| compound | symmetry | system | theory | remark | V/N [Å³/atom] | lab value |
|---|---|---|---|---|---|---|
| AlSbP₂Cl₂ | #10 | - | SevenNet-l3i5 (machine-learned potential) | doubtful: it relaxed to a cell whose proportions differ from the given one's by over 8% | 21.7 | - |
| magnesite (MgCO₃) | - | +1% biaxial strain in the (0001) plane | optB88-vdW | - | 9.6 | unstrained MgCO3 (R-3c): volume 9.31 Å³/atom (diffraction) |
| L11 NiCu | #166 | at 4.5 GPa | MACE-MPA-0 (machine-learned potential) | - | 11.1 | - |
| monoclinic HfO₂ | - | - | PET-OMat-S+D3(BJ) (machine-learned potential) | - | 11.5 | volume 11.53 Å³/atom (diffraction) |
| YPtSn | #216 | - | DFT-r2SCAN | - | 24.2 | - |
| HfSnS4 | P-3m1 | - | optB88-vdW | - | 22.8 | - |
| Bi₂S₃ | #166 | - | DFT-PBEsol | - | 23.3 | Bi2S3 (Pnma): volume 25.35 Å³/atom (diffraction) |
| ordered Cd₀.₅Zn₀.₅S | #115 | +2.25% biaxial strain in the (001) plane | Stillinger-Weber (force field) | - | 22.7 | - |
| Mo2SbS2 | P21/m | -3% uniaxial strain along [001] | DFT-PBE | - | 19.0 | unstrained Mo2SbS2 (P21/m): volume 18.68 Å³/atom (diffraction) |
| RuBiFe₂O₆ | #146 | - | PET-OMat-S (machine-learned potential) | not the ground state | 12.3 | - |
| Cd2SeTe | R-3m | - | DFT-PBE | - | 26.0 | - |
| delafossite ScCuO₂ | #166 | at 6 GPa | CHGNet 0.3.0 (machine-learned potential) | - | 12.4 | ScCuO2 (R-3m) at ambient pressure: volume 12.75 Å³/atom (diffraction) |
| SnSi₅C₃Ge₃ | #156 | -1% uniaxial strain along [0001] | DFT-PBE | - | 16.6 | - |
| ordered AlTe₀.₂₅Se₀.₆₂₅S₀.₁₂₅ | #6 | +3% uniaxial strain along [100] | PBE+D3(BJ) | - | 26.2 | - |
| AgCuAl2 | P2/m | +1.2% biaxial strain in the (001) plane | DFT-PBE | - | 15.5 | - |
| theta-Al₂O₃ | - | +3% biaxial strain in the (001) plane | rigid-ion Morse (force field) | - | 9.3 | unstrained Al2O3 (C2/m): volume 9.37 Å³/atom (diffraction) |
| ScInAlN₃ | #8 | -1.2% biaxial strain in the (001) plane | DFT-PBEsol | - | 10.7 | - |
| B₅P₃As₂ | #160 | - | DFT (LDA) | - | 12.1 | - |
| CuGaO₂ | #99 | - | DFT (LDA) | - | 11.6 | CuGaO2 (R-3m): volume 11.32 Å³/atom (diffraction) |
| kesterite Cu₂ZnSnS₄ | - | - | PET-MAD-S 1.6+D3(BJ) (machine-learned potential) | - | 19.5 | volume 20.02 Å³/atom (293 K, diffraction) |
| CrMoN₂ | #25 | - | DFT-PBE | - | 9.2 | - |
| SrNbO₂Se | #123 | at 5 GPa | AM05 | - | 16.5 | - |
| wurtzite AlN | - | -1.6% biaxial strain in the (0001) plane | MEAM (force field) | - | 10.3 | unstrained AlN (P63mc): volume 10.43 Å³/atom (diffraction) |
| NaCu₃HfSe₄ | #215 | - | DFT-PBEsol | - | 22.9 | - |
| MoNbAl₆ | #12 | at 8 GPa | vdW-DF | - | 15.1 | - |
| Sr₂TiFeO₆ | #225 | - | DFT-r2SCAN | doubtful: the run may have ended in a false, metastable or unconverged electronic or spin state | 11.4 | - |
| GeBi3SbTe7 | P3m1 | - | rev-vdW-DF2 | - | 32.9 | - |
| gamma-GeTe | - | - | rVV10 | - | 29.1 | GeTe (Fm-3m): volume 27.16 Å³/atom (diffraction) |
| AuSn₂In₂ | #21 | - | DFT-PBEsol | - | 24.4 | - |
| ordered Si₀.₅Sn₀.₅ | #44 | - | DFT-PBE | - | 27.7 | - |
| c-ZrO₂ | - | - | DFT-PBE | - | 11.3 | volume 10.99 Å³/atom (diffraction) |
| Rb₂ScAgBr₆ | #139 | - | PET-OMat-S+D3(BJ) (machine-learned potential) | - | 32.2 | - |